First-principles data

compound & symmetry & theory & volume per atom [A^3/atom] & measured \\
\hline
karrooite (MgO5Ti2) & Cmcm, No. 63 & SevenNet-0 (machine-learned potential) & 11.7 & volume 11.37 Å³/atom (diffraction) \\
NaLiO & Pnma & PBE & 10.5 & - \\